Rb4K4Ag4As3P (Cm) by GAM (remark: doubtful: it includes the strain energy of another functional's geometry) -> ΔE$_{mix}$ vs. P21/m RbKAgP and P21/m RbKAgAs 1.382 meV atom⁻¹
Ti4Co (I4/m) by DFT-PBEsol -> bulk modulus B$_0$ 138 GPa
monoclinic NbSn$_2$Se$_3$S$_3$ (Cm, No. 8) by HSE06+D3(BJ) -> average DOS within approximately ±0.4 eV of the Fermi level 0.167 states/eV per atom, ΔE$_{mix}$ vs. C2/m NbSn$_2$S$_6$ and C2/m NbSn$_2$Se$_6$ -3.979 meV atom⁻¹
monoclinic Mg$_2$PbGe$_3$Sn$_2$Se$_8$ (C2/m, No. 12) by DFT-r2SCAN -> mean Pb–neighbor distance (6 nearest neighbors) 2.995 Å, mean Ge–neighbor distance (6 nearest neighbors) 2.857 Å
monoclinic Ti$_8$N$_3$O$_2$ (C2/m, No. 12) by DFT-r2SCAN (remark: doubtful: it includes the strain energy of another functional's geometry) -> E$_{form}$ -1.82 eV atom⁻¹
monoclinic CaIrO$_4$ (010) (P2$_1$/c, No. 14), 5.1 Å thick by HSE12s -> largest on-site spin moment 0.405 μB
monoclinic Hg$_2$Zn$_2$S$_3$Se (Pm, No. 6), neutral mercury antisite on the zinc site (HgZn) (next to 2 S and 2 Se), supercell size: 32 atoms by GW (G0W0@r2SCAN) -> theoretical widest band gap in the vicinity of the Fermi level 0.904 eV, theoretical occupied-unoccupied gap 0.904 eV
CaCuPtGe2 (I-4m2) by DFT-r2SCAN -> unit-cell edge length a 4.214 Å, length of lattice vector c 10.21 Å
tetragonal Pt$_6$SnPb (P4/mmm, No. 123) by DFT-PBEsol -> cell volume per atom 16.5 A^3/atom
Pb2Ti4O9F2 (C2/m) by TASK -> theoretical energy band gap 3.15 eV; vs expt.: band gap = 3.0 eV (powder, UV-visible diffuse reflectance)
cubic Li$_3$BaNb$_4$O$_{12}$ (Im$\bar{3}$, No. 204) by DFT (LDA) -> average DOS within approximately ±0.4 eV of the Fermi level 0.139 states/eV per atom
orthorhombic LaGa$_2$Al$_4$ (100) (Cmmm, No. 65), 8.5 Å thick by PET-OMAD-S (machine-learned potential) -> surface energy σ 0.78 J m-2